Simulation summary

When α-iron disilicide is calculated with DFT-LDA, the DOS within ~0.2 eV of E_F is 0.395 states/eV per atom and the average Fermi velocity is 2.324 10⁵ m/s.
When Fe6BSi2 [P-62m] is calculated with HSE06 hybrid DFT, the DOS within ~0.2 eV of E_F is 0.291 states/eV per atom, the spin polarization around the Fermi energy is -37.94 % and the maximum local spin moment is 2.735 μ_B.
When AlB2-type chromium diboride (+2% equibiaxial strain in (0001), other strain components zero) is calculated with DFT-LDA, the DOS within ~0.2 eV of E_F is 0.940 states/eV per atom, the average Fermi velocity is 2.683 10⁵ m/s and the maximum local spin moment is 0.000 μ_B. Experiment gives unstrained CrB2 (hexagonal C32 (AlB2-type), P6/mmm) an ordered moment of 0.5 μB (single crystal, for Cr, neutron scattering).
We ran DFT-LDA on ordered NiSi0.25Ge0.75 [Pm] (ε_biax = +3% in the (010) plane) and found that its DOS within ~0.2 eV of E_F is 0.295 states/eV per atom and its average in-plane stress (tensile positive) is 3.157 GPa.
When Mn2Ir2Co2GaSi [P-4m2] (ε_biax = +0.75% in the (001) plane) is calculated with HISS, the DOS within ~0.2 eV of E_F is 0.336 states/eV per atom, the spin polarization around the Fermi energy is -16.57 %, the maximum local spin moment is 4.050 μ_B, the strain energy E_s is 1.139 meV/atom and the average in-plane stress (tensile positive) is 1.714 GPa.
We ran SCAN on Nb2Cu [P63/mmc] (at 20 GPa) and found that its DOS within ~0.2 eV of E_F is 0.787 states/eV per atom.
We ran rVV10 on Nb3Al4 [Immm] and found that its DOS within ~0.2 eV of E_F is 0.532 states/eV per atom.
When Ni4PdAl3 [P4/mmm] is calculated with DFT (PBEsol), the DOS within ~0.2 eV of E_F is 0.463 states/eV per atom.
We ran SCAN on Ba3ScO [Pm-3m] and found that its DOS within ~0.2 eV of E_F is 1.559 states/eV per atom.
We ran TASK on CaRhFeGe2 [I-4m2] and found that its DOS within ~0.2 eV of E_F is 0.800 states/eV per atom, its spin polarization around the Fermi energy is -43.09 % and its maximum local spin moment is 2.824 μ_B.
We ran TPSS on Rb3O4F [I4/mmm] and found that its DOS within ~0.2 eV of E_F is 1.446 states/eV per atom.
We ran BEEF-vdW on Nb3Au5 [P4/mmm] and found that its DOS within ~0.2 eV of E_F is 0.854 states/eV per atom.